Within HSE06@PBE, 2H-GaP (+1% strain applied along the [11-20] axis) is found to have a theoretical Eg of 2.02 eV. As measured, GaP (P63mc) has a band gap of 2.19 eV (nanostructure, film, 10 K, photoluminescence excitation).
MgSn2ZnO4 (I4mm) was studied in HSE06@PBE, where its theoretical Eg equals 2.28 eV.